DFT results

Within DFT-r2SCAN, Ca2MgN2 (I4/mmm) is found to have a theoretical band gap Eg of 0.00 eV.
hexagonal YNi2Al3 (P6/mmm) was studied in r2SCAN+rVV10, where its ΔEf equals -0.65 eV per atom.
Pd3Te2 (Cmcm) was studied in DFT-r2SCAN, where its theoretical band gap Eg equals 0.00 eV.
tetragonal AcSeI (P4/nmm) was studied in vdW-DF-cx, where its net magnetization equals 0.00 Bohr magnetons per atom.
Within DFT-r2SCAN, tetragonal Cs2Hg3PbBi4 (P-4m2) is found to have a ΔEf of -0.22 eV per atom.
Within PBEsol, from the optical spectrum, orthorhombic Ba2PdTe4 (Immm) (wavelength: 633, thickness: 10) is found to have an ωp,intra of 3.73 eV.
Within DFT-HSE06, tetragonal Tl2BaSrF6 (P4mm) (remark: without LO-TO splitting) is found to have a highest Γ-point phonon frequency of 336 cm-1.
Li2IrTlH6 (P-31m) was studied in r2SCAN+rVV10, where its theoretical band gap Eg equals 1.20 eV.
Within DFT-r2SCAN, hexagonal uranium diboride (P6/mmm) is found to have a density of 12.90 g cm⁻³, an energy above the convex hull of competing phases of -128 meV atom⁻¹, an atomization energy per atom of 6.55 eV per atom and a total density of states (TDOS) at EF of 0.66 per eV per atom. Experiment gives it a density of 12710 kg/m³ and a cohesive energy of 430.3 kcal/mol (derived from formation enthalpy at 298 K).
Within DFT-r2SCAN, hexagonal CaAl2P2 (P63/mmc) is found to have a ΔEf of -0.89 eV per atom.
Within DFT-r2SCAN, cubic FeNi3N (Pm-3m) is found to have a net magnetization of 0.86 Bohr magnetons per atom. Measurements on (Fe0.25Ni0.75)4N (alloy, γ' perovskite-type, Pm-3m) find a saturation moment per atom of 0.678 μB (powder, 80 K, vibrating sample magnetometer).
Within DFT-HSE06, tetragonal AgAlPo2 (I-42d) is found to have a ΔEf of -0.28 eV per atom.
Within DFT-HSE06, tetragonal Cs2ZrSCl4 (P4/mmm) is found to have a theoretical minimum vertical gap between the valence and conduction bands of 3.29 eV.
Within r2SCAN+U, rutile nickel(II) fluoride is found to have a cell volume per atom of 11.1 Å³/atom. In experiments on it, the volume is 11.11 Å³/atom (diffraction).
NaBiSe2 (R-3m) (temperature: 300, doping: 20) was studied in r2SCAN with spin-orbit coupling, where its inertial (conductivity) effective mass at 300 K with 10²⁰ electrons/cm³ equals 0.36 m0, its n-type PF_max (300 K, τ = 10 fs) equals 3.1 μW/(cm K²), its maximum n-type power factor along the best axis at 300 K (τ = 10 fs) equals 4.4 μW/(cm K²), its inertial (conductivity) effective mass at 300 K with 10²⁰ holes/cm³ equals 1.10 m0, its (S²σ)_max for hole doping (CRTA, τ = 10 fs, T = 300 K) equals 51.1 μW/(cm K²) and its p-type PF_max (best axis, 300 K, τ = 10 fs) equals 62.2 μW/(cm K²).
Within a calculation of effective masses (r2SCAN on HSE06's structure, without spin-orbit coupling), NaZn3ScO5 (P3m1) is found to have an avg. mh* of 2.08 m0, a conduction-band density of states effective mass of 0.34 m0, an electron effective mass in the lightest direction of 0.31 m0, a largest principal value of the conduction-band effective mass tensor of 0.49 m0, a splitting between the lowest and next conduction bands at the conduction band minimum of 1.34 eV and a hole density-of-states effective mass of 3.88 m0.
cubic BeRh2O4 (Fd-3m) (temperature: 300, grain: 20) was studied in DFT-r2SCAN, where its lattice thermal conductivity along the most conductive direction at 300 K (BTE, r2SCAN) equals 33.97 W/m·K, its average lattice thermal conductivity κL at 300 K without isotope scattering (Boltzmann transport equation, r2SCAN) equals 34.01 W/m·K, its proportion of heat-carrying phonon scattering due to four-phonon interactions in an r2SCAN BTE calculation at 300 K equals 2 % and its cutoff MFP giving half of the total lattice thermal conductivity at 300 K by the BTE with the r2SCAN meta-GGA equals 72.0 nm.
Within r2SCAN, from the optical spectrum, tetragonal ThCu2Sn2 (P4/nmm) is found to have an ωp,intra of 3.12 eV.
Within DFT-PBEsol, orthorhombic K7Na3Cl10 (Cmmm) is found to have a cell volume per atom of 28.2 Å³/atom.
L12 HfPt3 (Pm-3m) was studied in DFT-r2SCAN, where its cell volume per atom equals 16.1 Å³/atom. Experiment gives HfPt3 (P63/mmc) a volume of 15.83 Å³/atom (diffraction).
Within r2SCAN, from the Fermi surface, cubic CaPd3 (Pm-3m) is found to have a mean intraband plasma frequency of 4.48 eV.
Within r2SCAN+rVV10, half-Heusler HfIrSb is found to have a net magnetization of 0.00 Bohr magnetons per atom.
Within DFT-r2SCAN, Pt2OsS6 (C2/m) (remark: the magnetic order is undecided) is found to have a net magnetization of 0.04 Bohr magnetons per atom.
trigonal La2AsI2 (P-3m1) was studied in DFT-PBEsol, where its electron-phonon resistivity at 300 K along the direction of highest conductivity equals 29.41 μΩ·cm, its resistivity anisotropy ρ_max/ρ_min equals 36.42, its phonon-limited electrical resistivity at 77 K from the Ziman formula equals 8.32 μΩ·cm, its temperature coefficient of the phonon-limited resistivity at 300 K equals 0.35 % per K, its electron momentum relaxation time at 300 K (Drude model) equals 15.9 fs and its PBEsol plasma energy equals 2.66 eV.